First-principles data

Compound & Space group & Case & Theory & Remark & Result & experiment \\
\hline
C7H4BrNS & P21 & at 4.5 GPa & r2SCAN0 & - & computed smallest direct gap 3.822 eV & - \\
ordered Mg0.25Hg0.5Zn0.25S & R3m, #160 & - & hybrid DFT (HSE06) & - & computed smallest direct gap 1.632 eV & - \\
CaO2 (calcium dioxide) & I4/mmm, #139 & at 4 gigapascals & hybrid DFT (HSE06) & - & computed smallest direct gap 4.921 eV & - \\
LuVN2 & P6_3/mmc, #194 & constrained to the LuNbN2 lattice & SCAN+rVV10 & doubtful: the gap is so narrow that the bands may be crossed or inverted & computed smallest direct gap 0.365 eV & - \\
orthorhombic cadmium diphosphide & - & under biaxial strain of +2% in the (100) plane & HSE12 & - & computed smallest direct gap 2.411 eV & unstrained CdP2 (P43212): band gap 2.02 eV (single crystal, 293 K) \\
C3H5NS2 & P-1 & - & DD-RSH-CAM & - & computed smallest direct gap 5.381 eV & - \\
Sc3AlO6 & R3, #146 & - & evGW0@r2SCAN & - & computed smallest direct gap 7.451 eV; median energy of the optical transitions 11.35 eV & - \\
LuInC3N6 & R3, #146 & - & DD-RSH-CAM & - & computed smallest direct gap 5.342 eV; median energy of the optical transitions 9.585 eV & - \\
P4Se2S3 & C2/c, #15 & - & HSEsol & - & computed smallest direct gap 1.520 eV; median energy of the optical transitions 5.078 eV & - \\
K4CdCl6 (tetrapotassium cadmium hexachloride) & R-3c, #167 & (0001)-plane biaxial strain: +3%, cell clamped out of plane & revM06 & - & computed smallest direct gap 6.948 eV & - \\
TlCu3Se2 & C2/m & - & GW (G0W0 from r2SCAN) & - & computed smallest direct gap 0.557 eV & - \\
AuCoS2 & R-3m & - & sX-LDA & - & computed smallest direct gap 3.021 eV & - \\
ScB2N3 & P6_3/m, #176 & - & GW (G0W0 from r2SCAN) & - & computed smallest direct gap 3.242 eV & - \\
Cs2K2Zn4Sb3P & Cm & +2.4% uniaxial strain along [001] & AK13 & - & computed smallest direct gap 0.473 eV & - \\
HgGaBr4 & P-1, #2 & under biaxial strain of +1.5% in the (001) plane & rev-vdW-DF2 & - & computed smallest direct gap 2.280 eV & - \\
LiVTe2 & P6_3/mmc, #194 & - & MN12-SX & doubtful: the gap is so narrow that the bands may be crossed or inverted & computed smallest direct gap 0.120 eV & - \\